Simulation summary

[DFT-HSE06] Cs3RbK2Sb2 (11-20) (#156), 12.3 Å film: calculated E_gap = 0.57 eV
[DFT (LDA)] MnFeSn4 (100) (#97), 9.7 Å film: calculated E_gap = 0.00 eV
[DFT-r2SCAN] L21 TiFe2Ga (remark: doubtful): calculated E_gap = 0.00 eV
[DFT-PBEsol] HfNiGe (110) (#216), 10.2 Å film: calculated E_gap = 0.00 eV
[DFT-HSE06] ordered Hg0.5Zn0.5Se (110) (#122), 10.4 Å film: calculated E_gap = 1.76 eV
[DFT-PBEsol] Sc3Rh2Pt (110) (#123), 9.1 Å film: calculated E_gap = 0.00 eV
[vdW-DF] Rh2CuNiAl2 (#42): calculated E_gap = 0.00 eV
[DFT-HSE06] V5SeS3 (#8): calculated E_gap = 0.00 eV
[DFT-PBEsol] CaAg2GeF8 (010) (#65), 11.4 Å film: calculated E_gap = 1.67 eV
[HSE03] RuRh2Pt (100) (#119), 7.6 Å film: calculated E_gap = 0.00 eV
[DFT-HSE06] CoGe (cobalt monogermanide) (#62), (100) facet, 8.0 Å film: calculated E_gap = 0.00 eV; vs lab value: bulk CoGe (P213): band gap 0 eV (metallic, no gap)
[HSEsol] Fe5Al2 (#166): calculated E_gap = 0.00 eV
[DFT-HSE06] B19 WIr (110), 5.9 Å film: calculated E_gap = 0.00 eV
[HSEsol+SOC] Cs2OsO2F4 (#12): calculated E_gap = 3.18 eV
[PBEsol+D3] ordered In0.4Ga0.6Sb (#119): calculated E_gap = 0.00 eV; vs lab value: In0.4Ga0.6Sb (alloy, F-43m): band gap 0.4 eV (polycrystal, 300 K, electrical and optical)
[DFT-HSE06] Sc6In2O (#225): calculated E_gap = 0.00 eV
[DFT-HSE06] MoRu2Co (P-6m2): calculated E_gap = 0.00 eV
[DFT-HSE06] Nb4VMn5 (101) (#123), 8.8 Å film: calculated E_gap = 0.00 eV
[DFT-HSE06] Li2SiS3 (#36): calculated E_gap = 4.13 eV
[DFT-PBEsol] CdSnS2 (11-20) (#186), 6.0 Å film: calculated E_gap = 1.63 eV
[DFT-HSE06] FrCs3CuBr3 (Amm2): calculated E_gap = 2.65 eV
[DFT-HSE06] Pd4Ag3, thin (101)-oriented layer, about 8 Å thick ({771} on the underlying cubic axes), with Au for the outermost Ag: calculated E_gap = 0.00 eV
[HISS] SrRuPF (100) (#129), 10.0 Å film: calculated E_gap = 0.00 eV
[DFT-HSE06] Bi2O2S (bismuth oxysulphide) (#58): calculated E_gap = 1.58 eV